rutile magnesium fluoride (P42/mnm, no. 136) / revPBE / computed min. direct gap 7.297 eV [experiment: band gap = 12.0 eV]
TaZrS4 (P2/m, no. 10) / rev-vdW-DF2 / formation energy per atom -1.52 eV per atom
WMoN2 (P-3m1) / PBEsol / incompressibility 397 GPa
Ni6TlAlN2 (P4/mmm, no. 123), (001) in-plane biaxial strain of +2.25% / PBEsol / cell length a 3.867 Å / unit-cell parameter c 7.448 Å / density 9.116 g/cm³ / ⟨dNN⟩ 2.051 Å / smallest first-neighbour distance of aluminum 2.575 Å / maximum distance from Al to its first-shell neighbors 2.735 Å
amakinite (H2FeO2) / r²SCAN+rVV10 / elastic stiffness constant C44 29.32 GPa / largest local magnetic moment (spin contribution) 3.488 Bohr magnetons / Poisson's ratio νH in the Hill approximation 0.266 [experiment: ordered moment = 3.5 μB (for Fe, 10 K, neutron powder diffraction)]
rock-salt ZrN (Fm-3m), -2.4% uniaxial strain along [001] / rSCAN / near-Fermi-level density of states (DOS, window half-width ≈ 0.2 eV) 0.310 states/eV per atom / average band velocity magnitude at EF 10.63 10⁵ m/s / strain energy per atom 12.30 meV atom⁻¹ / uniaxial stress (tension positive) -13.84 GPa
B8 aluminium phosphide, (0001) in-plane biaxial strain of -0.5% / PET-OMat-S (machine-learned potential) / strain energy per atom 0.594 meV atom⁻¹ / mean biaxial stress (tension positive) -1.182 GPa
A15 Ta3Au, (001) in-plane biaxial strain of +1.5% / LDA / near-Fermi-level density of states (DOS, window half-width ≈ 0.2 eV) 1.371 states/eV per atom / strain energy per atom 11.84 meV atom⁻¹ / mean biaxial stress (tension positive) 7.193 GPa
SnSi2 (C2/m, no. 12), cell parameters taken from GeSi2 / vdW-DF / near-Fermi-level density of states (DOS, window half-width ≈ 0.4 eV) 0.108 states/eV per atom
CdSnSiGeO7 (P1), -2% biaxial strain in the (001) plane / PBEsol / computed min. direct gap 2.182 eV
BaSrZrPbO6 (Pmmm), on the lattice of BaSrZrTiO6 / PBEsol / conduction-band effective mass 0.33 mₑ
InGa3B4O12 (R32) / MACE-MPA-0 (machine-learned potential) (remark: without LO-TO splitting) / ω_max(Γ) 1290 cm^-1